- Li-Cu-Sn compound LiCu2Sn (P63/mmc), (10-10) facet, film 10.9 angstroms in thickness: PBE density of states within about 0.2 eV of the Fermi level 0.372 states/eV per atom
- ordered Ta0.5Nb1.5VC3(1 0 0) surface (C2/m), film 4.6 angstroms in thickness: PBEsol density of states within about 0.2 eV of the Fermi level 0.675 states/eV per atom
- CoNiSi2 (P21), (100) surface, 8.8 Å film: r2SCAN+rVV10 density of states within about 0.2 eV of the Fermi level 0.528 states/eV per atom
- tungsten molybdenum silicide W2MoSi6 (Fmmm), (1 0 0) facet, film 9.1 angstroms in thickness: BLYP density of states within about 0.2 eV of the Fermi level 0.512 states/eV per atom
- L12 LuPd3(1 1 1) surface, film 4.6 angstroms in thickness: rev-vdW-DF2 density of states within about 0.2 eV of the Fermi level 0.605 states/eV per atom
- Al2Cu, (110) film, about 12 Å thick: MS2 density of states within about 0.2 eV of the Fermi level 0.337 states/eV per atom
- Sn2Si2Ge3C (Cm), (010) surface, 9.7 Å film: PBEsol density of states within about 0.2 eV of the Fermi level 0.314 states/eV per atom
- silver indium telluride AgInTe2 (R3m): PBE density of states within about 0.2 eV of the Fermi level 0.198 states/eV per atom
- α-Zr(0001) surface, film 10.2 angstroms in thickness: RPBE density of states within about 0.2 eV of the Fermi level 1.597 states/eV per atom
- θ-CuGa2 (P4/mmm): LDA density of states within about 0.2 eV of the Fermi level 0.249 states/eV per atom, mean Fermi velocity 11.65 10⁵ m/s
- Ag, (10-10) film, about 7 Å thick, with Al for the outermost Ag: LDA (VWN) (remark: doubtful) density of states within about 0.2 eV of the Fermi level 0.331 states/eV per atom
- cobalt boride Co2B (I4/mcm): LDA density of states within about 0.2 eV of the Fermi level 1.043 states/eV per atom, spin polarisation near the Fermi level -53.81 %, largest spin moment on one atom 1.134 μB [expt.: ordered moment = 0.8 μB (tetragonal CuAl2-type, for Co)]